β-pyrochlore CsOs<sub>2</sub>O<sub>6</sub> was studied in optB88-vdW, where its spin magnetic moment μ<sub>S</sub> on the osmium atom equals 0.00 μB. Within r²SCAN+D4, ScOs<sub>2</sub> in P6<sub>3</sub>/mmc is found to have a spin magnetic moment μ<sub>S</sub> on the osmium atom of 0.00 μB. Within PBE0, LiCa<sub>3</sub>OsO<sub>6</sub> in R-3c is found to have a spin magnetic moment μ<sub>S</sub> on the osmium atom of 1.40 μB. As measured, it has an ordered moment of 2.2 μB (for Os, neutron powder diffraction). NaOsO3 in Pnma was studied in PBEsol, where its spin magnetic moment μ<sub>S</sub> on the osmium atom equals 0.63 μB. In experiments on it, the ordered moment is 1 μB (for Os, by neutrons and x-rays). beta-pyrochlore RbOs<sub>2</sub>O<sub>6</sub> was studied in BLYP, where its spin magnetic moment μ<sub>S</sub> on the osmium atom equals 0.00 μB. Within B3LYP, rutile-type osmium dioxide is found to have a spin magnetic moment μ<sub>S</sub> on the osmium atom of 0.86 μB. β-pyrochlore KOs<sub>2</sub>O<sub>6</sub> was studied in optB88-vdW, where its spin magnetic moment μ<sub>S</sub> on the osmium atom equals 0.00 μB.